Calculated properties

According to DFT (r2SCAN), the (107) surface of Pd6Zn5 (space group I4/mmm) has a γ$_{surf}$ of 1.53 J/m2.

In the lab, Sb (R-3m) shows a volume of 29.99 Å³/atom (78 K, diffraction). According to rev-vdW-DF2, rhombohedral Sb (space group R-3m) has a volume per atom of 31.3 Å³ per atom.